With r2SCAN+U+rVV10, we obtain for CuC5H6O4·H2O (space group P2_1/c, monoclinic) a volume of 8.6 Å³/atom. In experiments on it, the volume is 8.87 Å³/atom (294 K, diffraction).

Calculations on Ba3CrS5 (space group P6_3/mcm, hexagonal) with r2SCAN meta-GGA yield a volume of 25.0 Å³/atom.

With r2SCAN meta-GGA, we obtain for CaMn6Sn6 (space group P6/mmm, hexagonal) an energy of formation of -0.16 eV/atom.

With HSE06 hybrid DFT, we obtain for Rb2Th(AsO4)2 (space group P2_1/c, monoclinic) a calculated least direct gap of 6.25 eV.